* InHf₈ (space group I4/mmm, #139): MACE-MPA-0 (machine-learned potential) lowest zone-center optical phonon frequency (negative if imaginary) 65.60 cm-1
* MoFeSr₂O₆ (space group P4/mmm, #123): TASK net spin moment 0.5 Bohr magnetons per atom; vs experiment: MoFeSr2O6 (phase not stated): saturation moment per atom 0.347 μB (polycrystal, 5 K, extrapolated to 1/H = 0; partial B-site antisite disorder, SQUID magnetometry)
* VTaTi₂N₂ (space group P4mm, #99): HSE06 hybrid DFT (remark: doubtful: it includes the strain energy of another functional's geometry) E_form -1.3 eV per atom
* MoPbF₆ (space group P312, #149), -1.5% strain applied along the [0001] axis: GGA-PBEsol cell volume per atom 17 Å³ per atom
* AgCNS (space group C2/c, #15), (100) in-plane biaxial strain of -1%: HSE06 hybrid DFT theoretical energy gap 3.5 eV; vs experiment: AgCNS (C2/c): band gap 3.4 eV (powder, nanostructure, diffuse reflectance)
* Pb3ZnSeTe3 (space group P3m1): PET-OMat-S (machine-learned potential) (remark: without LO-TO splitting) top zone-centre optical mode 156 cm-1
* Sb2STe2 (space group Cm), at 6 GPa: r2SCAN+D3(BJ) a 14.39 angstrom, unit-cell parameter b 4.017 angstrom, c-axis lattice parameter 8.936 angstrom, crystallographic density D_x 6.847 g/cm³, average nearest-neighbor distance 2.710 angstrom, min. Te–1NN distance 2.795 angstrom
* P3-VNaS₂, -1% strain applied along the [112̄0] axis: r2SCAN meta-GGA (remark: not the ground state) theoretical energy gap 0.0 eV
* Cu₃CrLa₂P₄ (space group P4̄m2, #115): LDA+SOC theoretical energy gap 0.0 eV
* HgZnRu₂Sc₈ (space group I4/mmm, #139): GGA-PBEsol crystallographic density D_x 5.694 g/cm³, average nearest-neighbor distance 2.834 angstrom, a 4.515 angstrom, c-axis lattice parameter 23.69 angstrom, mean bond length between the Hg site and its 8 nearest neighbours 2.947 angstrom
* Ti₂Al₃Ta₂ (space group R3̄m, #166): AM05 density of states within about 0.2 eV of the Fermi energy 0.895 states/eV per atom
* AlGa₃BSb₅ (space group R3m, #160), (0001) in-plane biaxial strain of +3%: GGA-PBEsol cell volume per atom 28 Å³ per atom